Benchmark for Sr2Fe2F10·H2O (Cmce)

Volume
- calculated, r2SCAN+U: 12.34 Å³/atom
- experiment: 12.35 Å³/atom (diffraction)